Simulation summary

Calculations on monoclinic InTaS2Se2 (space group Pm, #6) with HSE06 yield a calculated lowest direct band-gap energy E_dir of 0.763 eV.

Calculations on the (010) surface of TlAlPAs (space group Pm) (10.4 Å film) with HSE06+D3(BJ) yield a calculated lowest direct band-gap energy E_dir of 1.493 eV.

Calculations on a (100)-oriented slab of LaZnSbO (approximately 8 Å thick, indexed in the ordered unit cell, with As on the outermost Sb sites) with PBEsol yield a calculated lowest direct band-gap energy E_dir of 0.732 eV.

Calculations on a (110) slab of orthorhombic ordered Sn0.5Si0.5O2 (space group C2221, #20) (15.3 Å slab) with HSE06@PBE yield a calculated lowest direct band-gap energy E_dir of 4.661 eV.

Calculations on a (010) slab of monoclinic ordered In0.6Al0.2Ga0.2P (space group Cm, #8) (4.0 Å slab) with HSE06@PBE yield a calculated lowest direct band-gap energy E_dir of 2.550 eV.

With PBE0@PBE, we obtain for a (010) slab of monoclinic BaSeS (space group Cc, #9) (9.9 Å slab) a calculated lowest direct band-gap energy E_dir of 2.952 eV.

With r2SCAN, we obtain for a (100) film of HfO2 (about 9 Å thick) a calculated lowest direct band-gap energy E_dir of 3.776 eV.

Calculations on a (0001)-oriented slab of Si3N4 (about 7 Å thick, with antimony in place of the outermost nitrogen) with revTPSS yield a calculated lowest direct band-gap energy E_dir of 1.641 eV.

With PBEsol, we obtain for trigonal YScInN3 (space group P3m1, #156) a calculated lowest direct band-gap energy E_dir of 1.982 eV.

Calculations on a (101) film of GeO2 (about 7 Å thick) with HSE06 yield a calculated lowest direct band-gap energy E_dir of 4.109 eV.

With PBEsol, we obtain for a (0001) slab of hexagonal K3Sb (space group P63/mmc, #194) (16.0 Å slab) a calculated lowest direct band-gap energy E_dir of 0.553 eV. In experiments on K3Sb (hexagonal, Na3As type, P63/mmc), the band gap is 1.1 eV (n-type).

Calculations on a (11-20) slab of trigonal ordered Mg0.5Zn0.5Se (space group P3m1, #156) (4.1 Å slab) with HSE06@PBE yield a calculated lowest direct band-gap energy E_dir of 3.808 eV.

With HSE06@PBE, we obtain for a (100) slab of orthorhombic ordered Cd0.5Zn0.5O (space group Pmn21, #31) (8.5 Å slab) a calculated lowest direct band-gap energy E_dir of 2.235 eV.

Calculations on a sheet of Ge4H (with Br for the outermost H) with HSE06 yield a calculated lowest direct band-gap energy E_dir of 0.906 eV.

With HSE06@PBE, we obtain for the (11-20) surface of Cs2O (space group R-3m) (4.3 Å film) a calculated lowest direct band-gap energy E_dir of 1.955 eV. In experiments on bulk Cs2O (R-3m), the smallest direct gap is 2.2 eV (powder, 4.2 K, optical absorption).

With HSE03, we obtain for a two-dimensional structure of trigonal SnSSe (space group P3m1, #156) (1 monolayer) a calculated lowest direct band-gap energy E_dir of 1.956 eV.

Calculations on the (10-10) surface of Rb2SnF6 (space group P-3m1) (21.4 Å film) with PBE0@PBE yield a calculated lowest direct band-gap energy E_dir of 8.235 eV.

With PBEsol, we obtain for a (11-20) slab of rhombohedral ordered ZnS0.5Se0.5 (space group R3m, #160) (5.8 Å slab) a calculated lowest direct band-gap energy E_dir of 2.193 eV.

With HSE06@PBE, we obtain for a (010) slab of orthorhombic Ta2O5 (space group Pmmn, #59) (13.0 Å slab) a calculated lowest direct band-gap energy E_dir of 3.874 eV. In experiments on bulk Ta2O5 (Amm2), the band gap is 4.0 eV (powder, diffuse reflectance).

With HSE06@PBE, we obtain for a (10-10) slab of wurtzite CdS (14.6 Å slab) a calculated lowest direct band-gap energy E_dir of 2.201 eV. When bulk CdS (greenockite, P63mc) is measured, the band gap is 2.4 eV.

Calculations on TlF-I with GLLB-SC yield a calculated lowest direct band-gap energy E_dir of 5.244 eV.

Calculations on a sheet of delta-GaSe (space group P63mc) (3 layers) with PBEsol+D3(BJ) yield a calculated lowest direct band-gap energy E_dir of 1.401 eV. Measurements on GaSe (P63mc) find a band gap of 3.0 eV (film, 2 layers, 77 K, scanning tunnelling spectroscopy).

With HSE06, we obtain for a sheet of In3TeSeS (space group Cm) (2 layers) a calculated lowest direct band-gap energy E_dir of 1.740 eV.

With HSE06@PBE, we obtain for β-InSe a calculated lowest direct band-gap energy E_dir of 1.018 eV. Measurements on it find a band gap of 1.34 eV (12 K, photoluminescence).

Calculations on a (001) slab of clinoenstatite-type MgGeO3 (5.1 Å slab) with PBE+D3(BJ) yield a calculated lowest direct band-gap energy E_dir of 2.724 eV. In experiments on bulk MgGeO3 (Pbca), the optical gap is 5.68 eV (polycrystal, 295 K, diffuse reflectance).

Calculations on a (11-20) slab of trigonal Hg3SeTe2 (space group P3m1, #156) (4.5 Å slab) with HSE06 yield a calculated lowest direct band-gap energy E_dir of 1.924 eV.

With PBEsol, we obtain for the (001) surface of SrF2 (space group Pnma) (14.8 Å film) a calculated lowest direct band-gap energy E_dir of 6.230 eV.

Calculations on monoclinic ordered Mg0.25Cd0.5Hg0.25Se (space group Cm, #8) with HSE06@PBE yield a calculated lowest direct band-gap energy E_dir of 1.443 eV.

With PBE, we obtain for a (100) slab of monoclinic LiAgSe (space group P21, #4) (12.3 Å slab) a calculated lowest direct band-gap energy E_dir of 1.413 eV.

With HSE06@PBE, we obtain for a two-dimensional structure of monoclinic ordered HfSe0.75S1.25 (space group Cm, #8) (1 monolayer) a calculated lowest direct band-gap energy E_dir of 1.697 eV.

Calculations on hexagonal ordered GaSe0.5S0.5 (space group P63mc, #186) with HSE06@PBE yield a calculated lowest direct band-gap energy E_dir of 2.127 eV.

With HSE06, we obtain for a (11-20) slab of rhombohedral ordered Ga0.5Al0.5N (space group R3m, #160) (4.7 Å slab) a calculated lowest direct band-gap energy E_dir of 2.594 eV.